DFT results

Within r²SCAN+D3(BJ)-ATM+SOC, the LaRhAgGa2 (100) surface in P4/nmm, no. 129 (d_slab = 4.3 Å) is found to have an electron work function of 3.78 eV.
Ga2Al3N5 in C2/m, no. 12 was studied in WC, where its calculated largest energy gap near the Fermi level equals 2.397 eV and its calculated HOMO-LUMO gap equals 2.397 eV. In the lab, Al0.6Ga0.4N (alloy, wurtzite, P63mc) shows a band gap of 4.72 eV (film, 295 K, optical transmission).
Zr3Te in P4/mmm, no. 123 was studied in hybrid DFT (HSE06), where its density of states N(E) averaged over approximately EF ± 0.2 eV equals 0.595 states/eV per atom and its mean Fermi speed equals 4.629 10⁵ m/s.
Within hybrid DFT (HSE06), the HgZn4S3Se2 (100) surface in Imm2, no. 44 (d_slab = 5.9 Å) is found to have an IP of 6.27 eV.
Within DFT (r2SCAN), Co2Ni2PdPt5Cu6 in P1 is found to have a calculated density of 13.65 g cm⁻³, an average nearest-neighbor distance of 2.524 angstrom, an a-axis length of 4.594 angstrom, a b-axis lattice constant of 5.384 angstrom, a cell parameter along the c axis of 9.130 angstrom and a mean interatomic distance between nickel and its 12 nearest neighbouring atoms of 2.619 angstrom.
IrRh3Cu3 in P63/m, no. 176 was studied in DFT (r2SCAN), where its a-axis length equals 6.960 angstrom, its cell parameter along the c axis equals 4.336 angstrom, its calculated density equals 12.62 g cm⁻³, its average nearest-neighbor distance equals 2.569 angstrom and its minimum atomic pair distance r_min equals 2.518 angstrom.
Within MACE-MPA-0 (machine-learned potential), Mn3Ir2Se8 in C2/m (remark: not the ground state) is found to have a bulk modulus B of 41 GPa.
Within r²SCAN+D4, the neutral arsenic vacancy (site 1 of 2) in Ga2PAs in Pmc21, no. 26 (32-atom host supercell, chemical potentials taken from the elemental phases) (remark: doubtful: it includes the strain energy of another functional's geometry) is found to have a formation energy E_f of 3.68 eV.
A neutral Se vacancy (next to 3 Mo) in NbMo3S4Se4 in P-6m2 (36-atom cell) was studied in PBEsol+DMFT, where its largest local d moment surviving at long times in the paramagnet equals 0.224 μ_B and its highest instantaneous on-site magnetic moment of the d electrons equals 1.787 μ_B.
Hf2Ge in I4/mcm, no. 140 was studied in hybrid DFT (HSE06), where its density of states N(E) averaged over approximately EF ± 0.2 eV equals 0.301 states/eV per atom.
Zn8N4H3F in C222, no. 21 was studied in DFT-PBEsol (remark: doubtful: it relaxed to a cell whose proportions differ from the given one's by over 8%), where its E_f equals -0.09 eV atom⁻¹.
Within LDA (VWN), a copper-for-molybdenum substitution in molybdenum monophosphide in P3m1, no. 156 (1/18 substitution) is found to have a density of states N(E) averaged over approximately EF ± 0.4 eV of 0.399 states/eV per atom.
Within DFT (r2SCAN), In2Al4PAs5 in Cm is found to have an a-axis length of 13.56 angstrom, a b-axis lattice constant of 4.080 angstrom and a cell parameter along the c axis of 11.57 angstrom.
Cd3ZnTe4 in Cm, no. 8 was studied in DFT-PBEsol, where its electron band mass equals 0.06 mₑ.
Within HSE06+D3(BJ), Nb3W9S16Cl2Te6 in Cm, no. 8 (long dopant–dopant distance) (remark: doubtful: it includes the strain energy of another functional's geometry) is found to have an energy change ΔE on forming the pair from isolated defects of -0.804 eV.
The neutral chromium vacancy in CrRh7 in Fm-3m, no. 225 (32-atom simulation cell) was studied in r²SCAN+rVV10 (remark: doubtful), where its total magnetic moment per cell equals 5.291 μ_B.
Ti2Si in I4/mcm was studied in TPSS, where its density of states N(E) averaged over approximately EF ± 0.4 eV equals 0.637 states/eV per atom.
In4AlP3Sb2 in I-4m2, no. 119 was studied in DFT-PBEsol, where its calculated minimum vertical band gap equals 0.213 eV.
The neutral chlorine vacancy in Rb2KRhCl6 in P-3m1, no. 164 (30-atom simulation cell) was studied in hybrid DFT (HSE06), where its calculated largest energy gap near the Fermi level equals 2.786 eV, its calculated HOMO-LUMO gap equals 2.786 eV, its total magnetic moment per cell equals 1 μ_B and its largest atomic spin magnetic moment equals 0.742 μ_B.
Neutral interstitial fluorine in TlFeF6 in R-3, no. 148 (32-atom simulation cell) was studied in hybrid DFT (HSE06), where its calculated HOMO-LUMO gap equals 1.870 eV, its total magnetic moment per cell equals 19 μ_B and its largest atomic spin magnetic moment equals 4.355 μ_B.
Within HSE06+D3(BJ), S in P32 is found to have a calculated largest energy gap near the Fermi level of 3.048 eV and a calculated HOMO-LUMO gap of 3.048 eV. As measured, S (Fddd) has a band gap of 2.6 eV (300 K).
A hafnium-for-zirconium substitution (3-fold site) in Zr3AlC2 MAX phase (1/24 substitution) was studied in r²SCAN-L (remark: doubtful: it includes the strain energy of another functional's geometry), where its energy of substitution equals -0.08 eV.
Within HISS, HfPt6Ga in P4/mmm is found to have a density of states N(E) averaged over approximately EF ± 0.4 eV of 0.370 states/eV per atom.
La substituting for Ca in CaCuF5 in P-1 (1 in 4) was studied in DFT (r2SCAN) (remark: not the ground state), where its density of states N(E) averaged over approximately EF ± 0.4 eV equals 0.071 states/eV per atom, its degree of spin polarisation around EF equals -97.88 %, its total magnetic moment per cell equals 7 μ_B and its largest atomic spin magnetic moment equals 1.181 μ_B.
Within DFT (r2SCAN), the SrCoNi2 (11-20) surface in R-3m, no. 166 (d_slab = 4.0 Å) is found to have a density of states N(E) averaged over approximately EF ± 0.2 eV of 0.714 states/eV per atom, a degree of spin polarisation around EF of -47.86 % and a largest atomic spin magnetic moment of 2.055 μ_B.
Within hybrid DFT (HSE06), the (001) surface of KScTi2O6 in C2/c (8.8 Å film) is found to have a surface energy of 0.79 J/m^2.
Re substituting for Zn in zinc-blende ZnS in F-43m (12.5% Re) was studied in TM, where its total magnetic moment per cell equals 0.984 μ_B and its largest atomic spin magnetic moment equals 0.555 μ_B.
Within rVV10, a sheet of MnNiSTe in R3m, no. 160 (3L) is found to have an energy of cleavage of 0.50 J/m^2.
the Pd8Sn (110) surface in I4/mmm, no. 139 (d_slab = 11.7 Å) was studied in hybrid DFT (HSE06) (remark: doubtful), where its electron work function equals 4.90 eV.
Within hybrid DFT (HSE06), the Pb4CdS3Se2 (100) surface in I4mm, no. 107 (d_slab = 8.4 Å) is found to have a calculated bandgap of 1.85 eV.
Within PET-OMat-S (machine-learned potential), a bismuth-for-manganese substitution in MnIn2S2Se2 in Cm, no. 8 (1/4 substitution) (remark: doubtful) is found to have an energy of substitution of 0.66 eV.
The (110) surface of Ti4FeRh in P4/mmm (6.4 Å film) was studied in hybrid DFT (HSE06), where its density of states N(E) averaged over approximately EF ± 0.2 eV equals 0.832 states/eV per atom.